We ran PBE on purple gold (Al2Au) and found that its density of states within about 0.2 eV of the Fermi level is 0.306 states/eV per atom, its mean Fermi velocity is 10.96 10⁵ m/s, its shear modulus (Hill average) is 38.37 GPa, its Young's modulus (Hill average) is 102.6 GPa, its elastic constant C11 is 139.9 GPa and its elastic constant C12 is 87.55 GPa.
We ran PBEsol on ordered In0.5Al0.5P0.5As0.5 (#25) and found that its longitudinal speed of sound in a polycrystal is 5.218 km/s, its transverse speed of sound in a polycrystal is 2.858 km/s and its elastic Debye temperature is 329.0 K.
When ordered Sc0.25Ga0.5In0.25N (#65) is calculated with PBEsol, the density of states within about 0.2 eV of the Fermi level is 0.091 states/eV per atom.
When zinc-blende CdTe (#216) (-1.5% (110) biaxial strain) is calculated with r²SCAN+D4, the electron effective mass is 0.09 m_e. In the lab, unstrained CdTe (F-43m) shows an electron mass of 0.11 m_e (298 K).
We ran PET-OMAD-S (machine-learned potential) on SrCaO2 (P4/mmm) and found that its transverse speed of sound in a polycrystal is 3.854 km/s and its elastic Debye temperature is 512.0 K.
When AgCu3Br4 (#221) is calculated with BLYP (remark: doubtful: it includes the strain energy of another functional's geometry), the energy of mixing from AgBr and CuBr in the Fm-3m structure is 24.83 meV/atom.
When Ti (#191) is calculated with GFN1-xTB (tight binding), the volume is 18.2 Å³/atom. In experiments on Ti (P63/mmc), the volume is 17.66 Å³/atom (diffraction).
When AlRhLi2 (#216) is calculated with PET-OMAD-S (machine-learned potential), the shear modulus (Hill average) is 38.61 GPa, the Young's modulus (Hill average) is 100.5 GPa, the elastic constant C11 is 112.8 GPa, the elastic constant C12 is 70.58 GPa, the elastic constant C44 is 57.83 GPa and the Poisson's ratio (Hill average) is 0.302.
When rock-salt NaF (Fm-3m) is calculated with r²SCAN+D4, the hole mass (harmonic mean over directions) is 2.408 m_e.
When zinc-blende AlSb is calculated with WC, the volume is 29.5 Å³/atom. Measurements on it find a volume of 28.86 Å³/atom (diffraction).
When SnAs (I4mm) (on the lattice of SnP) is calculated with r2SCAN, the density of states within about 0.2 eV of the Fermi level is 0.219 states/eV per atom, the mean Fermi velocity is 15.38 10⁵ m/s, the Drude plasma energy (mean over directions) is 7.789 eV, the Drude plasma energy (in the basal plane) is 9.256 eV, the Drude plasma energy (along c) is 3.264 eV and the resistivity times mean free path, ρλ (mean over directions) is 12.44 10⁻¹⁶ Ω m².
We ran r2SCAN on WGeV (#107) and found that its bulk modulus is 221 GPa.